Compound	Space group	Case	Theory	Remark	Result	lab value
trigonal Be1 Cd2 S2 Te1	P3m1	-	HSE06 hybrid DFT	-	calculated bandgap energy 0.8 eV	-
rhombohedral C2 Ti3	R3m	-	r2SCAN meta-GGA	-	average volume per atom 12 Å³ per atom	-
Hf4PtCu	P4/mmm	-	SevenNet-0 (machine-learned potential)	-	arithmetic mean of the Voigt and Reuss shear moduli 25.48 GPa; E_VRH 71.98 GPa; elastic stiffness c11 169.5 GPa; elastic stiffness c12 125.8 GPa; elastic stiffness c13 120.0 GPa; elastic stiffness c33 163.6 GPa	-
orthorhombic O4 Rh1 W1	Cmmm	-	MGGAC	-	average DOS within approximately ±0.4 eV of the Fermi level 0.203 states/eV per atom	-
cubic Ga1 Sc2 Zn1	Fm-3m	-	HSE06 hybrid DFT	-	average volume per atom 19 Å³ per atom	-
orthorhombic Hf1 Mo2 P4 Ta1	Amm2	-	r2SCAN meta-GGA	-	average volume per atom 16 Å³ per atom	-
trigonal O6 Ru2 Sr1	P-31m	under biaxial strain of -0.8% in the (10-10) plane	r2SCAN meta-GGA	without LO-TO splitting	highest-frequency Γ mode without LO–TO splitting 672 cm⁻¹	unstrained O6 Ru2 Sr1 (layered hexagonal, Ru honeycomb, P-31m): highest zone-centre phonon 632.5 cm⁻¹ (powder, 300 K, polarized Raman)
tetragonal ordered AuCd0.5Zn0.5	P4/mmm	-	SOGGA	-	lowest zone-center optical phonon frequency (negative if imaginary) 65.52 cm⁻¹	-